First-principles data

PBEsol gives Hf₃Ge₂(100) surface in P4/mbm (10.6 Å slab) a surface energy of 2.39 J/m2.

LDA predicts that a neutral silicon vacancy in NbSiP in P4/nmm (supercell size: 24 atoms, reference: pure elements) (remark: doubtful: it includes the strain energy of another functional's geometry) has a formation energy of 1.94 eV.

PBE predicts that M'-type yttrium tantalate has a lattice constant a of 5.147 Å, a lattice constant b of 5.534 Å and a lattice constant c of 5.333 Å. In experiments on it, a = 5.109, c = 5.296 Å (powder, synchrotron X-ray diffraction, on the paper's own axes).

optB88-vdW predicts that a neutral phosphorus-on-niobium antisite (site 1 of 3) in TaNb₃AsP₃ in Cm (supercell size: 24 atoms, reference: pure elements) (remark: doubtful: it includes the strain energy of another functional's geometry) has a formation energy of 3.98 eV.

r2SCAN+D3(BJ) gives a thin film exposing the (112̄0) face of ordered Hg₀.₅Cd₀.₅Se (around 9 Å in thickness) an ionization potential of 5.93 eV.

rigid-ion Morse (force field) predicts that Al₄GeO₈(001) surface in C2/m (22.8 Å slab) has a surface energy of 2.42 J/m2.

PBEsol gives Hf substituting for Zr in C15 ZrV2 in Fd-3m (1 in 8) a density of states within about 0.4 eV of the Fermi level of 1.816 states/eV per atom.

PBEsol predicts that Se substituting for Cl in RbCl in Cmmm (under -1.2% of biaxial strain in the (110) plane, 1 in 16) has a net spin moment of the cell of 1 μB.

SCAN gives a neutral arsenic-on-aluminum antisite in Ga₂AlAs₂P in I4̄m2 (supercell size: 30 atoms, reference: pure elements) (remark: doubtful: it includes the strain energy of another functional's geometry) a formation energy of 2.68 eV.

PET-OMAD-S (machine-learned potential) predicts that lithium metathioborate (LiBS₂) in I4̄2d has a volume of 14.5 Å³/atom.

PBE predicts that fluorite-type nickel disilicide(110) surface (3.8 Å slab) (remark: doubtful: it includes the strain energy of another functional's geometry) has a surface energy of 1.16 J/m2.

MACE-MPA-0 (machine-learned potential) predicts that nitrogen-site carbon (site 6 of 8) in ordered Ge₁.₅Si₁.₅N₄ in Pm (substitution level 1/16) has a substitution energy of 2.71 eV.

PBE predicts that CaPd2As2 in I4/mmm has a volume of 19.5 Å³/atom.

LDA gives a 2D sheet of SbScSe₂Te in R3m (N = 3 layers) a calculated band gap of 0.00 eV.

r2SCAN gives ordered Sn₂.₅Ge₀.₅C₂(112̄0) surface in R3m (3.7 Å slab) a surface energy of 0.94 J/m2.

r2SCAN gives ordered InAs₀.₅Sb₀.₅ in P4̄m2 a lattice constant a of 4.477 Å and a lattice constant c of 6.344 Å.